First-principles data

| Compound | Symmetry | Case | Theory | Volume per atom [Å3/atom] | experiment |
|---|---|---|---|---|---|
| Ge3Si2C | P3m1 | (11-20) plane strained biaxially by +1.6% | PET-OMat-S (machine-learned potential) | 19.0 | - |
| KZrAsO5 | C2/c | - | r2SCAN | 14.6 | - |
| Sn2PbSi5 | P-42m | -2.25% uniaxial strain along [001] | PET-MAD-S 1.6 (machine-learned potential) | 25.8 | - |
| GdAgO2 | R-3m | - | PBEsol | 16.8 | - |
| CsCl-type CoSi | - | - | PBEsol | 10.4 | - |
| SiSe2 | Pa-3 | - | HSE06 | 19.0 | SiSe2 (Ibam): volume = 28.28 Å³/atom (diffraction) |
| L12 TaIr3 | Pm-3m | - | PBEsol | 14.6 | volume = 14.67 Å³/atom (diffraction) |
| Pb3S2Te | P-3m1 | - | r2SCAN | 29.2 | - |
| ordered Sn0.75Si0.25S2 | P-4 | - | r2SCAN | 27.0 | - |
| YPt3B2 | P6/mmm | - | r²SCAN+SOC | 14.0 | - |
| VPd2 | Immm | - | PBEsol | 13.8 | volume = 14.18 Å³/atom (diffraction) |
| Sb2Te3 | C2/m | - | rVV10 | 34.8 | Sb2Te3 (R-3m): volume = 31.97 Å³/atom (302 K, diffraction) |
| Mg2PtCu | Fm-3m | - | PET-MAD-S 1.6 (machine-learned potential) | 15.3 | - |
| Mg3STe2 | P-3m1 | (10-10) plane strained biaxially by -1% | r2SCAN | 23.0 | - |
| Hf2AlN MAX phase | P63/mmc | - | PBEsol | 15.4 | - |
| IrSbTe | P213 | - | r2SCAN | 22.3 | - |
| TiIrZnAl | F-43m | - | PET-MAD-S 1.6 (machine-learned potential) | 14.4 | - |
| Ga7P6Sb | R3m | - | HISS | 21.1 | - |
| ZrTa2CN2 | I4mm | - | r2SCAN | 11.3 | - |
| In3Al2SbTe6 | C2/m | - | SevenNet-0 (machine-learned potential) | 30.9 | - |
| Na2InAlSe4 | I-4 | - | r²SCAN+SOC | 28.2 | - |
| SbTeS | P-1 | - | PBEsol | 27.9 | - |
| MgAs2 | Pna21 | - | PBEsol | 26.7 | - |
| Co2PdPt5 | I4/mmm | +2.4% uniaxial strain along [001] | HISS | 14.7 | - |